Within r2SCAN+rVV10, GaSe [C2/m] is found to have a formation energy of -0.7 eV per atom. Measurements on GaSe (phase not stated) find a formation enthalpy of -145 kJ/mol (single crystal, 298.15 K, combustion and synthesis calorimetry). Within WC, Zn2LaSi2 [P4/mmm] is found to have a formation energy of -0.4 eV per atom. Tl2O6BrCl [R3m] was studied in DFT-r2SCAN, where its atomic volume equals 18 Å³ per atom. Al4NPAs2 [P-42m] was studied in r2SCAN+D3(BJ), where its atomic volume equals 18 Å³ per atom. Within PET-OMat-S+D3(BJ) (machine-learned potential), SiP [P-3m1] is found to have an atomic volume of 19 Å³ per atom. Experimentally, SiP (Cmc21) has a volume of 20.64 Å³/atom (293 K, diffraction). PNO [P32] was studied in DFT-r2SCAN (remark: without LO-TO splitting), where its ω_max(Γ) equals 1340 cm-1. Within DFT-HSE06, RhNi3 [I4/mmm] (remark: doubtful: the cell isn't fully relaxed) is found to have a calculated Eg of 0.0 eV. rutile SnO2 [P42/mnm] (+4.5% shear strain between [001] and [110]) was studied in PBEsol on HSE06 bands with spin–orbit coupling, where its one-third of the trace of the electron mobility tensor at room temperature equals 367.9 cm2/V·s. Measurements on unstrained SnO2 (rutile, P42/mnm) find an electron mobility of 250 cm²/(V s).